Computed values

Formula & Space group & Case & experimental value & Method & Remark & Result \\
\hline
tin molybdenum oxide (SnMoO$_5$) & Amm2 & at 15 GPa & - & PBEsol & - & cell parameter a 3.725 Å; cell length b 3.701 Å; unit-cell edge length c 13.09 Å; crystallographic density D$_x$ 5.421 g/cm^3; mean nearest-neighbour distance 1.857 Å; d$_{min}$(Sn–first shell) 1.903 Å \\
bismuth aluminum oxide (BiAlO$_3$) & R3m & at 5 GPa & - & PBEsol & - & change in cell volume -3.421 % \\
lead mercury zinc sulfide (Pb$_2$HgZnS$_4$) & Cm & - & - & LDA & - & calculated energy band gap 0.56 eV \\
Sb3O7F & Cmmm & +2% biaxial strain in the (010) plane, other dimensions held & - & PET-OMat-S (machine-learned potential) & - & strain energy per atom 13.44 meV/atom; average in-plane stress (tensile positive) 8.174 GPa \\
scheelite-type NaO$_4$I & I4$_1$/a & -3% biaxial strain in the (001) plane & unstrained NaO4I (I41/a): volume = 14.18 Å³/atom (diffraction) & PBE & - & volume 14.6 Å³/atom \\
tetragonal LLTO (LaLiTi$_2$O$_6$) & - & - & - & PBE & doubtful & hole effective mass (harmonic mean over directions) 1.253 mₑ \\
cesium niobium tungsten oxide (CsNbWO$_6$) & Imma & +3% biaxial strain in the (100) plane & - & LDA & - & effective mass of electrons 0.77 mₑ \\
Fe3Cu3Se4 & Cm & - & - & PBEsol & - & cell parameter a 9.111 Å; cell length b 8.625 Å; unit-cell edge length c 4.115 Å; crystallographic density D$_x$ 6.929 g/cm^3; mean nearest-neighbour distance 2.360 Å; β (conventional cell) 92.43 ° \\
lutetium tin aluminum carbide (LuSnAlC$_2$) & P-4m2 & - & - & PBE & - & volume 17.7 Å³/atom \\
cadmium zinc chloride (Cd$_2$ZnCl$_6$) & P-3m1 & - & - & GLLB-SC & - & effective mass of electrons 0.43 mₑ \\
cadmium mercury sulfide (CdHgS$_2$) & P3m1 & - & - & PET-OMat-S+D3(BJ) (machine-learned potential) & - & shear modulus (VRH average) 15.29 GPa; modulus of elasticity (Hill average) 42.10 GPa; C$_{11}$ 78.38 GPa; C$_{12}$ 50.43 GPa; C$_{13}$ 41.76 GPa; C$_{33}$ 88.48 GPa \\
InGaSeTe & Fmmm & - & - & MACE-MPA-0 (machine-learned potential) & without LO-TO splitting & maximum zone-center phonon frequency (no LO-TO splitting) 239 cm⁻¹ \\
HgSiNP & P3m1 & +1.5% uniaxial strain along [11-20], other dimensions held & - & HSE06+D3(BJ) & - & calculated minimum vertical band gap 0.878 eV \\
barium manganese sulfide (BaMnS$_3$) & P6$_3$/mmc & spins ferromagnetic & - & PBE & - & calculated energy band gap 0.00 eV \\
hafnium iridium titanium oxide (HfIr$_2$TiO$_8$) & Pm & at 8 GPa & - & rSCAN & - & calculated energy band gap 0.00 eV \\
InAlPAs & Pmm2 & +1.5% biaxial strain in the (001) plane, other dimensions held & - & PBEsol & - & mean nearest-neighbour distance 2.477 Å; d$_{min}$(As–first shell) 2.486 Å; longest As bond length in the first coordination shell 2.624 Å \\
Ru$_4$PtCu$_4$Al$_3$ intermetallic & Cm & - & - & PBE & - & magnetic moment 0.06 μ_B/atom \\
TiTaRuAl & P4mm & on the lattice of TiTaRuCo & - & SCAN & - & average DOS within approximately ±0.2 eV of the Fermi level 0.963 states/eV per atom; mean magnitude of the group velocity on the Fermi surface 1.928 10⁵ m/s \\
calcium magnesium antimonide (CaMg$_2$Sb$_2$) & P-3m1 & +2.4% uniaxial strain along [1-100] & - & PBE0@PBE & - & calculated energy band gap 1.85 eV \\
Zr3MoN4 & Cmmm & +1.5% uniaxial strain along [010] & - & PBEsol & - & average DOS within approximately ±0.2 eV of the Fermi level 0.309 states/eV per atom; strain energy per atom 4.336 meV/atom; uniaxial normal stress (compression negative) 8.132 GPa \\
SnGe$_6$C & P3m1 & +2% uniaxial strain along [0001] & - & rev-vdW-DF2 & - & average DOS within approximately ±0.2 eV of the Fermi level 0.063 states/eV per atom \\
half-Heusler TiNiSi & - & - & TiNiSi (Pnma): volume = 13.19 Å³/atom (diffraction) & PET-MAD-S 1.6 (machine-learned potential) & - & volume 14.1 Å³/atom \\
rock salt zirconium monosulfide & Fm-3m & - & - & r2SCAN & - & average DOS within approximately ±0.2 eV of the Fermi level 0.591 states/eV per atom; mean magnitude of the group velocity on the Fermi surface 8.657 10⁵ m/s \\
CuAuNiGa & F-43m & - & - & PBE & - & average DOS within approximately ±0.2 eV of the Fermi level 0.457 states/eV per atom; mean magnitude of the group velocity on the Fermi surface 7.646 10⁵ m/s \\
calcium aluminum zirconium oxide (CaAl$_2$ZrO$_6$) & P4/mmm & - & - & r2SCAN & - & effective mass of electrons 0.64 mₑ \\
scandium gallium nitride (Sc$_2$GaN$_3$) & P-3m1 & -2.25% biaxial strain in the (0001) plane & - & vdW-DF-C09 & - & calculated minimum vertical band gap 1.793 eV \\
indium gallium aluminum nitride (InGa$_3$Al$_2$N$_6$) & P3m1 & -0.75% biaxial strain in the (0001) plane & - & HSE06@PBE & - & calculated minimum vertical band gap 2.166 eV \\
tungsten molybdenum telluride (WMoTe$_4$) & P-6m2 & -2.25% biaxial strain in the (0001) plane & - & rev-vdW-DF2 & - & hole effective mass (harmonic mean over directions) 0.580 mₑ; average in-plane stress (tensile positive) -3.738 GPa \\
Zn$_2$SSe & P-4m2 & - & - & PBE+D3(BJ) & - & volume 21.0 Å³/atom \\
Hf$_3$GeO$_8$ & P-4m2 & - & - & PBEsol & - & volume 10.6 Å³/atom \\
PtSSe & C2 & - & - & PBE+D3(BJ) & - & average DOS within approximately ±0.4 eV of the Fermi level 0.187 states/eV per atom; energy relative to the ordered P3m1 structure 0.476 meV/atom \\
magnesium zinc chromium oxide (MgZnCrO$_4$) & P4$_3$22 & - & - & r2SCAN & - & magnetic moment 0.29 μ_B/atom \\